Calculated properties

LDA gives Hg₆S₂SeTe₃ (space group Cm, No. 8) a mean atomic volume of 29.5 Å³ per atom.
GGA-PBE predicts that NiFe (space group C2/m, No. 12) (+3% uniaxial strain along [010]) has a mean atomic volume of 11.5 Å³ per atom. Experiment gives unstrained NiFe (P4/mmm) a volume of 11.49 Å³/atom (diffraction).
PET-OMat-S (machine-learned potential) predicts that Cs2CdSe2O6 (space group R-3m) (-1.5% biaxial strain in the (10-10) plane) has a mean atomic volume of 19.4 Å³ per atom. Experimentally, unstrained Cs2CdSe2O6 (R-3m) has a volume of 18.52 Å³/atom (298 K, diffraction).
revPBE predicts that RhCo (space group R-3m, No. 166) has a mean atomic volume of 12.9 Å³ per atom.
GGA-PBE predicts that ZnSiPAs (space group R3m, No. 160) has a mean atomic volume of 21.0 Å³ per atom.
GGA-PBE gives NbWSi₄ (space group Amm2, No. 38) (+1.2% biaxial strain in the (010) plane) a mean atomic volume of 14.7 Å³ per atom.
PBEsol+D3(BJ) gives tetragonal GeO₂ a mean atomic volume of 9.4 Å³ per atom. In experiments on it, the volume is 9.20 Å³/atom (diffraction).
GGA-PBEsol gives ThHg₂ (space group P6₃/mmc, No. 194) (-3.6% biaxial strain in the (10-10) plane) a mean atomic volume of 24.1 Å³ per atom. In experiments on unstrained ThHg2 (P63/mmc), the volume is 24.96 Å³/atom (diffraction).
MEAM (force field) predicts that FeCoNi₆ (space group R-3m, No. 166) has a mean atomic volume of 11.1 Å³ per atom.
PBE+D3(BJ) predicts that W3SnS4Te4 (space group P3m1) has a mean atomic volume of 21.7 Å³ per atom.
PET-OMat-S (machine-learned potential) predicts that InGaN₂ (space group R3m, No. 160) has a mean atomic volume of 13.9 Å³ per atom.
SevenNet-l3i5 (machine-learned potential) gives Mg₄Cd₃O₇ (space group R-3m, No. 166) a mean atomic volume of 11.3 Å³ per atom.
PET-OMat-S (machine-learned potential) predicts that Cs2PtAuO6 (space group Fm-3m) (at 5 GPa) has a mean atomic volume of 14.8 Å³ per atom.
PBE+D3(BJ) gives W2SSe3 (space group P-6m2) (P-6m2 order with 20% unlike pairs) a mean atomic volume of 19.2 Å³ per atom.
SCAN gives chalcopyrite MgSiP₂ (+1.6% uniaxial strain along [001]) a mean atomic volume of 20.8 Å³ per atom. Experimentally, unstrained MgSiP2 (I-42d) has a volume of 20.65 Å³/atom (diffraction).
GGA-PBEsol predicts that Sn₄CGe₃ (space group Amm2, No. 38) has a mean atomic volume of 25.1 Å³ per atom.
GGA-PBE predicts that In3GaAl2N6 (space group Cm) (+1% biaxial strain in the (100) plane) has a mean atomic volume of 13.5 Å³ per atom.
LDA predicts that InGaAlN₃ (space group Cm, No. 8) has a mean atomic volume of 12.0 Å³ per atom.
GGA-PBEsol predicts that 4H-SiC (space group P63mc) (+1.5% biaxial strain in the (0001) plane) has a mean atomic volume of 10.7 Å³ per atom. Experimentally, unstrained SiC (R3m) has a volume of 10.33 Å³/atom (diffraction).
r²SCAN gives Cu₂Sc₃GaO₈ (space group R-3m, No. 166) a mean atomic volume of 11.5 Å³ per atom.
MACE-MPA-0 (machine-learned potential) predicts that GaAl₂P₃ (space group Cmc2₁, No. 36) (Cmc21 order with 56% unlike pairs) has a mean atomic volume of 20.9 Å³ per atom.
SevenNet-l3i5 (machine-learned potential) gives TiSO₅ (space group Pnma, No. 62) a mean atomic volume of 14.1 Å³ per atom. Experimentally, TiSO5 (Pnma) has a volume of 12.95 Å³/atom (298 K, diffraction).
SevenNet-0 (machine-learned potential) gives Zn₃P₂ (space group Pn-3m, No. 224) a mean atomic volume of 18.7 Å³ per atom. In experiments on Zn3P2 (P42/nmc), the volume is 18.59 Å³/atom (diffraction).
GGA-PBEsol gives NbMoN2 (space group P-3m1) (-1% biaxial strain in the (10-10) plane) a mean atomic volume of 10.0 Å³ per atom.
GGA-PBE predicts that Sc₂S₃ (space group C2/m, No. 12) (-1% uniaxial strain along [010]) has a mean atomic volume of 21.3 Å³ per atom.
PET-OMat-S (machine-learned potential) predicts that InY2AlN4 (space group P3m1) has a mean atomic volume of 15.9 Å³ per atom.
r2SCAN+rVV10 gives trigonal Se a mean atomic volume of 26.8 Å³ per atom. In the lab, it shows a volume of 26.10 Å³/atom (diffraction).
revPBE predicts that SbGa₂P₂As (space group Imm2, No. 44) has a mean atomic volume of 26.2 Å³ per atom.
GGA-PBEsol predicts that Co₄HfZrSi₄ (space group Cmmm, No. 65) (-1.5% biaxial strain in the (001) plane) has a mean atomic volume of 12.8 Å³ per atom.
optB88-vdW gives MgZnSe₂ (space group P4/mmm, No. 123) a mean atomic volume of 20.1 Å³ per atom.
PET-MAD-S 1.6+D3(BJ) (machine-learned potential) predicts that Li₄SrN₂ (space group I4₁/amd, No. 141) (-0.5% biaxial strain in the (001) plane) has a mean atomic volume of 13.4 Å³ per atom.
MACE-MPA-0 (machine-learned potential) predicts that SnGe3Si2N8 (space group Pm) has a mean atomic volume of 12.5 Å³ per atom.